First-principles data

We ran PBE on Ta3SbO10 (No. 6) and found that its CBM effective mass is 0.63 m_0.
We ran LDA on HfZrSe2Te2 (No. 164) (+3% (0001) biaxial strain, out-of-plane dimension fixed) and found that its electronic density of states near the Fermi level (within about 0.2 eV) is 0.263 states/eV per atom.
We ran MACE-MPA-0 (machine-learned potential) on VN (No. 186) (remark: doubtful: it relaxed to a cell whose proportions differ from the given one's by over 8%) and found that its volume per atom is 11 Å³/atom. As measured, VN (Fm-3m) has a volume of 8.77 Å³/atom (diffraction).
When marcasite-type OsSb2 is calculated with r2SCAN, the frequency of the lowest Γ-point optical mode (negative values denote imaginary frequencies) is 98.79 cm⁻¹.